First-principles data

At the DFT (r2SCAN) level, CdTiO3 (R3c) shows a volume per atom of 11 Å³ per atom. As measured, CdTiO3 (Pna21) has a volume of 11.03 Å³/atom (diffraction).
According to r2SCAN+U, monoclinic MgVO3 (Cc, #9) has a calculated smallest direct band-gap energy E_g,dir of 0.82 eV.
According to DFT (r2SCAN), NiFeCrO4 (Imma) has a net magnetic moment μ of 0.0 μB/atom. Experiment gives NiFeCrO4 (spinel, Fd-3m) a saturation moment per atom of 0.057 μB.
At the r2SCAN+U level, monoclinic La2ZnFeO6 (P21/c, #14) shows a mass per unit volume of 6.80 g cm⁻³, a formation energy ΔE_cp relative to the most competing phases of 20 meV atom⁻¹ and a N(E_F) of 0.09 per eV per atom.
According to DFT (r2SCAN), triclinic Ho2CuGe4O12 (P-1, #2) (remark: 4f moments left out; the magnetic order is undecided) has a maximum on-site magnetic moment of 0.71 μ_B, a spontaneous magnetization of 0.05 T and an energy advantage of parallel spin alignment over the best alternative arrangement of 0.0 meV per magnetic atom.
At the r2SCAN linear response level, rhombohedral CuFe2Cr3S8 (R-3m, #166) (transition: Néel) shows a paramagnetic Curie temperature θ_p from linear-response theory of -586 K.
According to DFT (r2SCAN), orthorhombic K2PdAs2 (Cmcm, #63) has a volume per atom of 27 Å³ per atom.
According to DFT (r2SCAN), hexagonal Y3Ni2CuGa3 (P-62m, #189) has an enthalpy of formation of -0.6 eV per atom.